Computed values

Crystal & Space group & Case & Method & Remark & Result & experimental value \\
\hline
rock-salt caesium chloride & - & (001) slab, 13.8 Å thin film & PBE+D3 & - & γ$_{surf}$ 0.2 J/m² & - \\
silver subfluoride (Ag$_{2}$F) & P$\bar{3}$m1 & - & PBE & - & volume 16 Å³ per atom & volume = 14.56 Å³/atom (diffraction) \\
Cs$_{2}$NbSbO$_{6}$ & Fm$\bar{3}$m & - & HSE06 & doubtful: it includes the strain energy of another functional's geometry & formation energy referenced to the Pm$\bar{3}$m phases of CsSbO$_{3}$ and CsNbO$_{3}$ -39.09 meV per atom & - \\
ScSi$_{2}$TaO$_{8}$ & I$\bar{4}$m2 & neutral Si vacancy ($\mathrm{V_{Si}}$) (site 1 of 2), 36-atom supercell, referenced to the pure elements & LDA & doubtful: it includes the strain energy of another functional's geometry & ΔE$_{f}$ 12.0 eV & - \\